{"compound": "orthorhombic HfZnCuLiS4", "space_group": "P222", "method": "PBEsol", "volume [Å³/atom]": 20}
{"compound": "Ga4BPAs4", "space_group": "Imm2", "system": "+1% biaxial strain in the (100) plane", "method": "vdW-DF3-opt2", "volume [Å³/atom]": 21}
{"compound": "tetragonal CoCaAs2", "space_group": "P4/nmm", "system": "at 6 GPa", "method": "HSE06", "remark": "doubtful: the cells may be in different spin or electronic states, so their differences needn't come from the stated change", "volume [Å³/atom]": 17}
{"compound": "Sn3Ge2", "space_group": "Imm2", "system": "-1% uniaxial strain along [001]", "method": "PBEsol", "volume [Å³/atom]": 30}
{"compound": "orthorhombic Zn4CuIr3", "space_group": "Cmcm", "method": "PBEsol", "volume [Å³/atom]": 13}
{"compound": "hexagonal CaMg2BN3", "space_group": "P63/mmc", "method": "TM", "volume [Å³/atom]": 14}
{"compound": "orthorhombic barium indate", "space_group": "Ima2", "system": "-0.5% biaxial strain in the (001) plane", "method": "PET-OMat-S (machine-learned potential)", "volume [Å³/atom]": 18, "measured": "unstrained Ba2In2O5 (Ima2): volume 16.97 Å³/atom (diffraction)"}
{"compound": "cubic Zn4CoY", "space_group": "F-43m", "system": "at 10 GPa", "method": "HSE06", "volume [Å³/atom]": 14}
{"compound": "orthorhombic ZnMgS2", "space_group": "Pmc21", "system": "-1.2% uniaxial strain along [010]", "method": "r2SCAN", "volume [Å³/atom]": 21}
{"compound": "trigonal Al3In3N2As4", "space_group": "P3m1", "method": "optB88-vdW", "volume [Å³/atom]": 22}
{"compound": "BaAg2", "space_group": "P6/mmm", "method": "WC", "volume [Å³/atom]": 28, "measured": "BaAg2 (Imma): volume 27.99 Å³/atom (293 K, diffraction)"}
{"compound": "trigonal boron monoselenide", "space_group": "P-3m1", "method": "SCAN+rVV10", "volume [Å³/atom]": 17}
{"compound": "rhombohedral Zn3HgBe3S7", "space_group": "R3m", "method": "SevenNet-0 (machine-learned potential)", "volume [Å³/atom]": 19}
{"compound": "cubic GaCoRuZr", "space_group": "F-43m", "method": "r2SCAN", "volume [Å³/atom]": 15}
{"compound": "clinopyroxene FeCaSi2O6", "system": "spins ferromagnetic", "method": "r2SCAN", "remark": "doubtful: the run may have ended in a false, metastable or unconverged electronic or spin state", "volume [Å³/atom]": 11, "measured": "FeCaSi2O6 (C2/c): volume 11.25 Å³/atom (diffraction)"}
{"compound": "rhombohedral Mg3Be2Se2Te3", "space_group": "R3m", "system": "+2% biaxial strain in the (0001) plane", "method": "r2SCAN+rVV10", "volume [Å³/atom]": 27}
{"compound": "triclinic Sr4As2ClBr", "space_group": "P-1", "system": "P-1 order", "method": "MACE-MPA-0 (machine-learned potential)", "volume [Å³/atom]": 33}
{"compound": "rhombohedral Pt4Ca4Si3Ge", "space_group": "R3", "method": "LDA", "volume [Å³/atom]": 21}
{"compound": "tetragonal V2Se", "space_group": "P4/nmm", "system": "+2.4% uniaxial strain along [001]", "method": "rev-vdW-DF2", "volume [Å³/atom]": 16}
{"compound": "hexagonal TlY2CsTe4", "space_group": "P-6m2", "system": "-1.2% biaxial strain in the (0001) plane", "method": "PBEsol", "volume [Å³/atom]": 35}
{"compound": "MnFeHfGe2", "space_group": "I-4m2", "method": "LDA", "volume [Å³/atom]": 14}
{"compound": "monoclinic Sn2Ca3BaSb4", "space_group": "C2", "system": "at 4 GPa", "method": "PBEsol", "volume [Å³/atom]": 28}
{"compound": "Ga6AlP6As", "space_group": "R3m", "system": "at 1 GPa", "method": "PBEsol", "volume [Å³/atom]": 20}
{"compound": "trigonal CdZnCo2La2", "space_group": "P-3m1", "method": "r2SCAN+rVV10", "remark": "doubtful: a missing or small moment may come from starting with too little spin, or none", "volume [Å³/atom]": 21}
{"compound": "trigonal AlGa4BAs6", "space_group": "P3m1", "method": "HSE06", "volume [Å³/atom]": 21}
{"compound": "rhombohedral CuLaS3", "space_group": "R-3c", "method": "AM05", "volume [Å³/atom]": 19}
{"compound": "monoclinic AgSbS16F6", "space_group": "C2/c", "method": "LDA", "volume [Å³/atom]": 19, "measured": "volume 21.92 Å³/atom (diffraction)"}
{"compound": "tetragonal Ba2RbCsP2", "space_group": "P-4m2", "method": "MS-B86bl", "volume [Å³/atom]": 42}
{"compound": "monoclinic Al2GaInBP5", "space_group": "Cm", "method": "PBEsol", "volume [Å³/atom]": 19}
{"compound": "Sc3Sn", "space_group": "Pm-3m", "method": "WC", "volume [Å³/atom]": 22}
{"compound": "tetragonal Ni2Ca2O5", "space_group": "P4/mmm", "method": "PBEsol", "volume [Å³/atom]": 11}
{"compound": "rhombohedral Al5W", "space_group": "R32", "system": "+1% biaxial strain in the (10-10) plane", "method": "PBEsol", "volume [Å³/atom]": 15}